First-principles data

Q: What does r2SCAN+D3(BJ) give for a (100) thin film of LaZnSbO (thickness: approx. 8 Å, indexing: ordered cell, substitution: Bi for outermost Sb)?
A: The computed energy band gap is 0.5 eV.

Q: What does r2SCAN+SOC give for substitutional Zr on the Hf site (Zr_Hf) in HfMoCN in P3m1 (on 1 of 9 sublattice sites) (remark: doubtful: it includes the strain energy of another functional's geometry)?
A: The substitutional energy is 0.0 eV.

Q: What does PET-OMat-S (machine-learned potential) give for CuPt-ordered GaP0.5As0.5?
A: The average volume per atom is 22 Å3/atom.

Q: What does PBEsol give for the (001) C54 TiSi2 surface in Fddd (6.4 Å thick film)?
A: The E_vac − E_F is 3.8 eV.
As measured, TiSi2 (Fddd) has a work function of 4.1 eV.

Task: estimate the WC result for epsilon-In2S3.
Answer: bulk modulus 78 GPa
When In2S3 (I41/amd) is measured, the bulk modulus is 57 GPa (powder, 300 K, synchrotron X-ray diffraction in a diamond anvil cell).

Q: What does HSE06@PBE give for the (010) AlGa2As3 surface in Cmc2_1 (3.5 Å thick film)?
A: The computed min. direct gap is 2.890 eV.

Q: What does PBE give for the neutral Cu vacancy (V_Cu) in Mn6FeCu in Pm-3 (supercell size: 32 atoms, reference: pure elements) (remark: doubtful)?
A: The ΔE_f is 0.8 eV.

Q: What does PBE+U give for the (100) ramsdellite MnO2 surface in Pnma (9.0 Å thick film) (remark: not the ground state; doubtful: it includes the strain energy of another functional's geometry)?
A: The surface energy γ is 1.2 J m-2.